First-principles data

DFT-LDA gives a two-dimensional (2D) nanosheet of HfSn2S6 (+4.8% biaxial strain in its plane) an ionization potential of 6.90 eV.

rev-vdW-DF2 gives AgCuSe6 in C2/m (+1% biaxial strain in the (100) plane) a V/N of 24.5 Å^3/atom.

PET-OMat-S (machine-learned potential) gives Hg3Mn4S3Te4 in R3m a Hill shear modulus of 12.18 GPa, a VRH Young's modulus of 33.08 GPa, a c11 of 56.50 GPa, a c12 of 28.60 GPa, a c13 of 28.98 GPa and a c33 of 65.71 GPa.

r2SCAN meta-GGA gives Ag10Au2In3Sn in Pmmm (remark: doubtful) a density of states N(E) averaged over approximately EF ± 0.4 eV of 0.333 states/eV per atom.

MACE-MPA-0 (machine-learned potential) gives LiBa4TaNb2O12 in I4/mmm an E_f of -2.96 eV atom⁻¹.

DFT (PBEsol) gives GdAgOSe in P4/nmm a lowest zone-centre optic mode frequency (negative when imaginary) of 35.30 cm^-1.

r2SCAN meta-GGA predicts that Ba8Cd3Cu3Zn2 in P1 has a V/N of 36.3 Å^3/atom.

DFT (PBEsol) predicts that Ca6MoWO12 in R-3 (remark: doubtful) has a mh* (harmonic average over directions) of 3.299 m₀.

LMBJ predicts that Hg2InAlCl4 in Cm has a calculated electronic band gap of 1.05 eV.

DFT (PBEsol) gives Co2PtAl4 in R3m (R3m order with 50% unlike pairs) a density of states N(E) averaged over approximately EF ± 0.4 eV of 0.469 states/eV per atom and an energy relative to the R-3m ordering with 100% unlike pairs of -45.69 meV atom⁻¹.

HSE06 hybrid DFT gives strontium stannate (SrSnO3) in Imma (+1.2% uniaxial strain along [010]) a me* of 0.31 m₀.

vdW-DF-C09 predicts that HfAu4Zn in F-43m has a V/N of 18.3 Å^3/atom.

PET-OMAD-S (machine-learned potential) predicts that Na3LiAl4C4 in P-6m2 has a lowest zone-centre optic mode frequency (negative when imaginary) of -152.4 cm^-1.

r2SCAN-L gives B2 TiPt a V/N of 16.0 Å^3/atom. In experiments on it, the volume is 16.26 Å³/atom (diffraction).

PET-OMat-S (machine-learned potential) gives CoNi3Au2Sn8 in Pm (remark: without LO-TO splitting) a top zone-centre optical mode of 204 cm^-1.

rev-vdW-DF2 predicts that ZrTa2SnSe8 in P2/m (-2% uniaxial strain along [010]) has a V/N of 24.2 Å^3/atom.

GW (G0W0 from HSE06) gives SnZnSe2 in P3m1 (at 4 GPa) a calculated smallest valence-to-conduction band gap at the same k-point of 1.011 eV.

rMS-RPBEl gives XeC2O4F2 in C2/m a calculated electronic band gap of 3.60 eV.

DFT (PBEsol) predicts that Zr4CrMn3 in P4/mmm (remark: doubtful) has a V/N of 15.9 Å^3/atom.

DFT (PBEsol) predicts that Ti5NbIr6 in Immm has an E_f of -0.84 eV atom⁻¹.

DFT (PBEsol) gives Sn5STe4 in Imm2 (on the lattice of Ge5STe4) a calculated electronic band gap of 0.00 eV.

HSE06 hybrid DFT gives Ge2N2O in Cmc2_1 (+1.5% uniaxial strain along [100], other dimensions held) a calculated smallest valence-to-conduction band gap at the same k-point of 4.423 eV, a strain energy of 1.729 meV atom⁻¹ and a uniaxial stress (tension positive) of 3.042 GPa.

DFT (PBEsol) gives Co7Pd in P-6m2 (+0.5% biaxial strain in the (10-10) plane) a c-axis length of 4.057 Å, a mass density of 9.690 g/cc, an average nearest-neighbor distance of 2.463 Å, a minimum distance from Co to its nearest neighbors of 2.422 Å, a distance from Co to its farthest first-shell neighbor of 2.623 Å and a perpendicular strain ε⊥ along the (10-10) normal of -0.399 %.

DFT-LDA predicts that FeZn3O4 in Amm2 (spins up-up-down) has a density of states N(E) averaged over approximately EF ± 0.4 eV of 0.394 states/eV per atom, a DOS spin polarization near EF of -27.58 %, a largest on-site spin moment of 3.476 Bohr magnetons and an energy difference E − E(ferromagnetic start) of 2.648 meV per Fe atom.

DFT (PBEsol) gives CaFeCoC2 in I-4m2 an E_f of -0.20 eV atom⁻¹.

r2SCAN meta-GGA predicts that Ba2AuO2I in R-3m has a length of lattice vector a of 4.379 Å, a c-axis length of 31.24 Å, a mass density of 6.054 g/cc and an average nearest-neighbor distance of 2.475 Å.

r2SCAN+SOC gives Au2Ag6P in Immm (remark: doubtful: it includes the strain energy of another functional's geometry) an E_f of 0.05 eV atom⁻¹.

HSE06 hybrid DFT gives α-molybdenum monoboride (at 4 GPa) a calculated electronic band gap of 0.00 eV. In experiments on MoB (α, I41/amd) at ambient pressure, the band gap is 0 eV (metallic, no gap).

DFT (PBEsol) gives SiGeO4 in Cmmm an E_f of -2.28 eV atom⁻¹.

r2SCAN meta-GGA gives TiPt2Al in P4/mmm (-1% biaxial strain in the (001) plane) a length of lattice vector a of 2.823 Å, a c-axis length of 7.359 Å, a mass density of 13.17 g/cc, an average nearest-neighbor distance of 2.670 Å, a minimum distance from Al to its nearest neighbors of 2.624 Å and a distance from Al to its farthest first-shell neighbor of 2.823 Å.

r2SCAN meta-GGA gives CaFeSb2 in P4/nmm a V/N of 24.6 Å^3/atom.

r2SCAN meta-GGA predicts that indium(III) nitride (InN) in P4_2/mnm has a calculated smallest valence-to-conduction band gap at the same k-point of 0.146 eV. In the lab, InN (P63mc) shows a band gap of 0.68 eV (300 K, direct).